{"compound": "SiGeO4", "space_group": "Cmmm", "system": "+1.5% uniaxial strain along [001]", "method": "HSE06@PBE", "calculated minimum vertical band gap [eV]": 4.457}
{"compound": "cubic calcium sulfate (CaSO₄)", "space_group": "No. 216", "system": "uniaxial strain ε = +1% along [001]", "method": "PBEsol", "volume [Å³ per atom]": 25.2, "experiment": "unstrained CaSO4 (Cmcm): volume 12.73 Å³/atom (diffraction)"}
{"compound": "InGaPAs", "space_group": "Cm", "system": "-1.5% biaxial strain in the (001) plane", "method": "PBE", "remark": "doubtful: the gap is so narrow that the bands may be inverted", "orientationally averaged effective hole mass (harmonic average) [m_e]": 0.054}
{"compound": "InGaS2", "space_group": "P-6m2", "system": "+1.5% biaxial strain in the (0001) plane", "method": "PBE+D3(BJ)", "volume [Å³ per atom]": 24.3}